Compound & Symmetry & Case & lab value & Theory & Remark & Result \\
\hline
GeSc$_{2}$Se$_{2}$Te$_{2}$ & Pmm2 & - & - & PBE & - & lattice constant a 5.663 Å; lattice constant b 5.738 Å; lattice constant c 11.53 Å; density 5.104 g/cm³; mean distance to the nearest neighbour 2.756 Å; shortest distance from Te to its first shell of neighbours 2.816 Å \\
GeSi3C3Sn & Cm & - & - & LDA & - & calculated band gap 0.00 eV \\
PtIrAl & P3m1 & - & - & PBE & - & density 15.58 g/cm³; mean distance to the nearest neighbour 2.552 Å; lattice constant a 2.832 Å; lattice constant c 6.359 Å; mean distance from the Ir site to its 12 nearest neighbours 2.781 Å \\
cubic STO & - & - & smallest direct gap 3.75 eV (cubic perovskite) & PBEsol+SOC & - & calculated smallest direct gap 2.126 eV \\
CoPt$_{3}$GeSi$_{3}$ & Pm & - & - & SevenNet-0 (machine-learned potential) & - & volume 14.8 Å³ per atom \\
TaWSi4 & C2/m & +1.5% uniaxial strain along [100] & - & SevenNet-l3i5 (machine-learned potential) & - & volume 14.3 Å³ per atom \\
TaNb$_{2}$CN$_{2}$ & C2/m & - & - & PBE & - & shortest distance from C to its first shell of neighbours 2.188 Å; longest distance from C to its first shell of neighbours 2.205 Å \\
Au$_{2}$PbPSb & Amm2 & +1.2% [010] uniaxial strain & - & PET-OMAD-S (machine-learned potential) & - & energy relative to the unstrained cell 0.687 meV/atom; uniaxial stress, positive in tension 0.709 GPa \\
Hf3ZrC3O & Pmmm & - & - & MACE-MPA-0 (machine-learned potential) & without LO-TO splitting & highest zone-center phonon frequency 585 cm⁻¹ \\
ZnIr$_2$B$_2$ & I4/mmm, tetragonal & -3.6% biaxial strain in (001), no Poisson relaxation & - & PET-OMAD-S+D3(BJ) (machine-learned potential) & without LO-TO splitting & highest zone-center phonon frequency 788 cm⁻¹ \\
Ga$_{2}$AlPAs$_{2}$ & Pm & (001) plane strained biaxially by +1% & - & SevenNet-0 (machine-learned potential) & - & energy relative to the unstrained cell 1.808 meV/atom; mean in-plane stress, positive in tension 1.252 GPa \\
CaCd$_{5}$O$_{6}$ & P$\bar{6}$2m & - & - & HSE06@PBE & - & calculated smallest direct gap 1.903 eV \\
T′-Sm2CuO4 & I4/mmm & - & - & PBEsol & - & volume 12.6 Å³ per atom \\
tetramanganese nitride (Mn$_{4}$N) & P$\bar{4}$3m & - & - & LDA & - & density of states within about 0.2 eV of the Fermi level 1.261 states/eV per atom \\
tungsten mononitride (WN) & P6$_{3}$mc & - & WN (P-6m2): volume 10.23 Å³/atom (diffraction) & PBE & - & volume 10.3 Å³ per atom \\
KSrHfBiO$_{6}$ & F$\bar{4}$3m & (111) plane strained biaxially by -0.75% & - & PBE & - & volume 14.4 Å³ per atom \\
ordered MgHf$_{0.5}$Ti$_{0.5}$O$_{3}$ & P4/mmm & - & - & MACE-MPA-0 (machine-learned potential) & - & formation energy -2.70 eV per atom \\
rock-salt HfC & Fm-3m & +1% uniaxial strain along [001] & - & PBEsol & without LO-TO splitting & highest zone-center phonon frequency 461 cm⁻¹ \\
ordered In$_{1.5}$Al$_{0.5}$NAs & R3m & - & - & PBE & - & density 5.458 g/cm³; mean distance to the nearest neighbour 2.289 Å; lattice constant a 3.865 Å; lattice constant c 38.76 Å; mean distance from the N site to its 4 nearest neighbours 2.279 Å \\
Cs$_{2}$Zn$_{3}$N$_{2}$Se & P6/mmm & 3 GPa & - & PBE & - & calculated band gap 0.63 eV \\
WMoO6 & P4mm & +2% biaxial strain in the (001) plane, other dimensions held & - & PBE & - & calculated smallest direct gap 0.157 eV \\
ZnSnS$_{3}$ & P3m1 & P3m1 before relaxation & - & PET-OMat-S+D3(BJ) (machine-learned potential) & without LO-TO splitting & highest zone-center phonon frequency 392 cm⁻¹ \\
LiAsP$_{3}$O$_{10}$H & C2 & - & - & r2SCAN & doubtful: it includes the strain energy of another functional's geometry & formation energy -1.93 eV per atom \\
ordered SnS$_{0.25}$Te$_{1.75}$ & - & nanosheet, using the Mo$_{4}$STe$_{7}$ cell parameters & - & PBE & - & mean distance to the nearest neighbour 2.870 Å; height between the outermost atoms 16.06 Å; mean distance from the Sn site to its 8 nearest neighbours 3.193 Å \\
Hf2NO & R-3m & - & - & PBE & - & density of states within about 0.2 eV of the Fermi level 0.422 states/eV per atom; mean Fermi velocity 6.561 10⁵ m/s \\
TiRuWN$_{3}$ & Pm & - & - & MACE-MPA-0 (machine-learned potential) & - & volume 10.1 Å³ per atom \\
BaMg$_{2}$P$_{2}$ & P$\bar{3}$m1 & - & - & PBE & - & volume 25.4 Å³ per atom \\
YGaN$_{2}$ & P$\bar{4}$m2 & -0.75% [001] uniaxial strain & - & HSE06@PBE & - & calculated band gap 1.48 eV \\
ordered Ba$_{0.5}$Ca$_{0.5}$TiO$_{3}$ & Amm2 & - & - & r2SCAN & - & mean electron effective mass 0.72 electron masses \\
Ta$_{2}$WS$_{6}$ & Cm & (001) plane strained biaxially by +2% & - & PBE+D3(BJ) & - & longest distance from S to its first shell of neighbours 2.476 Å; strain normal to the (001) plane -0.581 % \\
WSeTe & P$\bar{3}$m1 & (0001) in-plane biaxial strain of +2%, no out-of-plane cell relaxation & - & HSE06@PBE & - & calculated band gap 1.02 eV \\
V3S2 & R32 & - & - & PET-OMat-S (machine-learned potential) & - & bulk modulus 136 GPa \\